Simulation summary

| Compound | Space group | Theory | Average volume per atom [Å³/atom] | observed |
|---|---|---|---|---|
| Mo4Cu | P-1 | r2SCAN meta-GGA | 15.0 | - |
| chalcopyrite zinc tin arsenide | - | MACE-MPA-0 (machine-learned potential) | 26.2 | volume = 25.04 Å³/atom (diffraction) |
| lithium hafnium chloride | R3̄, #148 | r2SCAN+D3(BJ)-ATM | 22.5 | - |
| NbRh | P2/m | HSE06 hybrid DFT | 15.5 | NbRh (P4/mmm): volume = 15.38 Å³/atom (diffraction) |